Computed values

PBE+D3(BJ) run on beryllium bromide (BeBr2) (Ibam), under uniaxial strain of -1.2% in the [001] direction finished: lattice parameter a = 5.507 Å, cell parameter along the b axis = 10.47 Å, c = 5.433 Å, density ρ = 3.578 g/cm3, average nearest-neighbor distance = 2.186 Å, shortest Be nearest-neighbour distance = 2.186 Å; vs measured: BeBr2 (Ibam): a = 5.569, b = 10.405, c = 5.543 Å (diffraction, on the paper's own axes); unstrained BeBr2 (orthorhombic, Ibam): density = 3.465 g/cm³ (298 K)
PBE+U run on MgGd4Pt (F-43m) finished: lattice parameter a = 14.05 Å
revTPSS run on InBNAs (Pmm2) (remark: doubtful: it includes the strain energy of another functional's geometry) finished: E_f = 0.00 eV per atom
r²SCAN run on VTiO4 (P21/c) (remark: doubtful: it includes the strain energy of another functional's geometry) finished: E_f = -2.98 eV per atom
PBEsol run on Sn3Ag12Sb (Pmm2), under uniaxial strain of -3% in the [100] direction finished: DOS near EF (about ±0.4 eV) = 0.247 states/eV per atom, ΔE vs. the undeformed cell = 5.051 meV atom⁻¹, uniaxial stress (tension positive) = -2.938 GPa
PBEsol run on wurtzite boron arsenide (P63mc) finished: mean atomic volume = 13.6 Å³/atom; vs measured: BAs (F-43m): volume = 13.63 Å³/atom (diffraction)
LDA run on ZrO2 (Pnma) (remark: doubtful: it includes the strain energy of another functional's geometry) finished: E_f = -3.55 eV per atom; vs measured: ZrO2 (phase not stated): formation enthalpy = -1097 kJ/mol (298 K)
HSE06@PBE run on Zn3CdS3Se (Pm), ε_biax = +1.5% in the (001) plane finished: calculated energy band gap = 2.62 eV
HSE06@PBE run on GaInO3 (R-3) finished: calculated direct gap Eg,dir = 3.472 eV; vs measured: GaInO3 (β-Ga2O3 type, C2/m): band gap = 3.3 eV (approximate)
HSE06 run on ZrHfSr2O6 (I4/m), ε_biax = -2% in the (110) plane finished: calculated energy band gap = 5.42 eV
LDA run on SnCuAuIn (P3m1) (remark: doubtful: it includes the strain energy of another functional's geometry) finished: E_f = -0.17 eV per atom
WC run on face-centered cubic cadmium, 8 GPa finished: bulk modulus B = 119 GPa; vs measured: Cd (P63/mmc) at ambient pressure: bulk modulus = 46.7 GPa (298 K, isothermal)
PET-MAD-S 1.6 (machine-learned potential) run on AlGa3N4 (P3m1), ε_biax = +2% in the (0001) plane (remark: without LO-TO splitting) finished: highest optical phonon frequency at Γ = 754 cm-1
PBEsol run on wurtzite CuCl (P63mc) finished: elastic tensor component C33 = 93.76 GPa, elastic tensor component C44 = 9.64 GPa
LDA+U run on α-ferric oxide (R-3c), ε_biax = +4.5% in the (0001) plane (remark: doubtful: the run may have ended in a false, metastable or unconverged electronic or spin state) finished: maximum local spin moment = 4.127 Bohr magnetons; vs measured: unstrained Fe2O3 (α, R-3c): ordered moment = 4.9 μB (for Fe, 4.2 K)
PBEsol run on Si3GeSn2 (Imm2), ε_biax = +1.5% in the (001) plane finished: ΔE vs. the undeformed cell = 3.738 meV atom⁻¹, average in-plane stress (σxx + σyy)/2 (tensile > 0) = 1.614 GPa